DFT results

Crystal	Symmetry	Case	Functional	Remark	Result	expt.
GaAl₄N₂Sb₃	I-4m2	-	HSE06	-	theoretical energy band gap 0.00 eV	-
CrB-type NiB	-	applied [100]–[010] shear of +4.5%	MACE-MPA-0 (machine-learned potential)	-	energy relative to the unstrained structure 6.210 meV per atom; shear stress 5.548 GPa	-
TaB₂	Pmmn	-	rev-vdW-DF2	-	mean atomic volume 10.4 Å3/atom	TaB2 (P6/mmm): volume = 8.81 Å³/atom (diffraction)
NiZnAl	P42/mmc	-	PBEsol	-	basal-plane resistivity scaling figure of merit (ρ0λ) 8.759 10⁻¹⁶ Ω m²; product of resistivity and electron mean free path along the c direction 13.69 10⁻¹⁶ Ω m²; polycrystalline Poisson's ratio ν (Hill average) 0.279; longitudinal sound velocity vl (polycrystalline) 5.957 km/s; aggregate shear-wave velocity VS 3.298 km/s; elastic Debye temperature θD 447.9 K	-
MoSTe	P-6m2	-	HSE06+D3(BJ)	-	lowest zone-center optical phonon frequency (negative if imaginary) 41.68 1/cm	-
Hg₃S₂Se	P6₃mc	-	PET-MAD-S 1.6 (machine-learned potential)	-	E_f -0.23 eV atom⁻¹	-
CaCu₂SiS₄	I-42m	-	PET-MAD-S 1.6 (machine-learned potential)	-	elastic tensor component C44 28.93 GPa; polycrystalline Poisson's ratio ν (Hill average) 0.365; longitudinal sound velocity vl (polycrystalline) 5.010 km/s; aggregate shear-wave velocity VS 2.307 km/s; elastic Debye temperature θD 287.9 K	-
Mg2Cd3S3Te2	R3m	-	r2SCAN	without LO-TO splitting	highest phonon wavenumber at q = 0 (without LO–TO splitting) 368 1/cm	-
DyIrSi3	I4mm	-	r2SCAN	-	mean atomic volume 17.1 Å3/atom	-
ordered PbSe₀.₅Te₀.₅	Pmm2	-	optB88-vdW	without LO-TO splitting	highest phonon wavenumber at q = 0 (without LO–TO splitting) 86 1/cm	-
In2GeS	I-42d	-	PET-MAD-S 1.6 (machine-learned potential)	-	modulus of rigidity (Hill average) 18.86 GPa; isotropic Young's modulus in the Voigt–Reuss–Hill (VRH) scheme 50.74 GPa; elastic tensor component C11 65.17 GPa; elastic tensor component C12 49.64 GPa; elastic tensor component C13 45.22 GPa; elastic tensor component C33 81.97 GPa	-
Ru₂CuAl₃	P3m1	-	rMS-RPBEl	-	DOS within ~0.2 eV of EF 0.559 states/eV per atom	-
Sc₃RhGa₂	P4/mmm	-	PBEsol	doubtful: the k-mesh, or the interpolation on it, may be too coarse	ρph(300 K) in the ab plane 31.10 μΩ cm; c-axis electron-phonon resistivity at 300 K 34.37 μΩ cm	-
Li₂BaSbP	I4mm	-	PET-MAD-S 1.6 (machine-learned potential)	-	elastic tensor component C44 38.44 GPa; polycrystalline Poisson's ratio ν (Hill average) 0.159; longitudinal sound velocity vl (polycrystalline) 4.409 km/s; aggregate shear-wave velocity VS 2.807 km/s; elastic Debye temperature θD 321.1 K	-
NaTlCu₂Te₂	P-3m1	-	PET-OMAD-S (machine-learned potential)	-	lowest zone-center optical phonon frequency (negative if imaginary) 39.91 1/cm	-
ordered Na₀.₇₅Li₁.₂₅S	Pm	-	PBEsol	-	K0 32 GPa	-
Ti₅Pt₃	Cmmm	-	HSE03	-	mean atomic volume 15.7 Å3/atom	-
BaRhInSn	R3m	-	PBEsol	-	mean atomic volume 27.5 Å3/atom	-
AuHg₂GaTe₄	I-42m	-	MACE-MPA-0 (machine-learned potential)	-	modulus of rigidity (Hill average) 12.75 GPa; isotropic Young's modulus in the Voigt–Reuss–Hill (VRH) scheme 34.35 GPa; elastic tensor component C11 47.15 GPa; elastic tensor component C12 32.47 GPa; elastic tensor component C13 32.77 GPa; elastic tensor component C33 47.08 GPa	-
HfCu₃S₄	P-43m	-	HSE06	-	lowest zone-center optical phonon frequency (negative if imaginary) 55.48 1/cm	-
In₃Al₃P₂Sb₄	P3m1	-	MS0	-	mean atomic volume 29.0 Å3/atom	-
Na₂LiRhCl₆	R3	uniaxial [0001] strain of +0.8%	vdW-DF	-	energy relative to the unstrained structure 0.114 meV per atom; tension-positive uniaxial stress 0.176 GPa	-
Mg₃BN₃	P4/mmm	P4/mmm starting geometry	r2SCAN	without LO-TO splitting	highest phonon wavenumber at q = 0 (without LO–TO splitting) 1778 1/cm	-
Mg₂Pb₂SSe₃	P3m1	-	rVV10	-	mean atomic volume 32.0 Å3/atom	-